Formula	Space group	Case	Functional	Result	measured
(100) RbKMgH$_4$ surface	I4mm	film 8.1 angstroms in thickness	PBEsol	calculated band gap 2.67 eV	-
LaPd	Pnma	Ag$_\text{Pd}$, 1 out of 16	r²SCAN	substitution energy 1.17 eV	-
Cs$_2$P$_2$MnSe$_6$	P2$_1$/c	As$_\text{Se}$ (site 2 of 3), doped with 8.33% arsenic	HSE06	calculated widest gap near the Fermi level 1.111 eV; calculated gap between filled and empty levels 1.111 eV; net spin moment of the cell 9 μB; largest spin moment on one atom 4.641 μB	undoped Cs2P2MnSe6 (P21/c): band gap 2.19 eV (powder, 295 K, diffuse reflectance)
(100) GaAl$_4$P$_2$As$_3$ surface	Imm2	film 5.9 angstroms in thickness	PBEsol	electron affinity 5.16 eV	-